According to evGW0@r²SCAN, K4H2ClBr (P2/m) (at 6 GPa) has a theoretical min. direct gap of 7.584 eV.

According to PET-OMat-S+D3(BJ) (machine-learned potential), Ba3SrAsSe2I (Pm) has a Voigt–Reuss–Hill shear modulus of 19.63 GPa, a Hill-averaged Young's modulus of 49.43 GPa, a highest zone-center phonon frequency of the computed cell of 152.5 cm^-1, a ΔE_mix vs. P2/m Ba4AsSe2I and P2/m Sr4AsSe2I of 10.44 meV/atom, an isotropic Poisson ratio (VRH) of 0.259 and an isotropic aggregate VP of 3.521 km/s.

At the HSE06 hybrid DFT level, CdZnSeTe (R3m) shows a formation energy of -0.63 eV/atom.

At the optB88-vdW level, Al2RuPd (Fm-3m) (remark: doubtful) shows an average electron speed at the Fermi level of 5.180 10⁵ m/s.

At the HSE06 hybrid DFT level, La2NiO2 (I4/mmm) (on the lattice of La2NiN2) (remark: without LO-TO splitting) shows an ω_max(Γ) of 541 cm^-1.

At the WC level, TiCrIr6 (P4/mmm) shows a theoretical band gap of 0.00 eV.

According to HSE06 hybrid DFT, InMnSn (P4/nmm) has a magnetic moment of 1.39 μB/atom.

According to HSE06 hybrid DFT, AlRuPdIn (F-43m) has a lowest optical phonon frequency at Γ (imaginary shown as negative) of 160.5 cm^-1.

At the r2SCAN meta-GGA level, CaGa2S4 (Cccm) shows an average volume per atom of 22.2 A^3/atom. Experimentally, CaGa2S4 (P21/c) has a volume of 22.55 Å³/atom (270 K, diffraction).

At the HSE06 hybrid DFT level, BeCu2GeSe4 (I-4) shows a theoretical band gap of 1.56 eV.

At the DFT (PBEsol) level, AlInGa2As3Sb (Amm2) (+1.5% biaxial strain in the (001) plane) shows a lowest optical phonon frequency at Γ (imaginary shown as negative) of 27.85 cm^-1.

At the DFT (PBEsol) level, IrAsS (Pca2_1) shows an average volume per atom of 16.0 A^3/atom.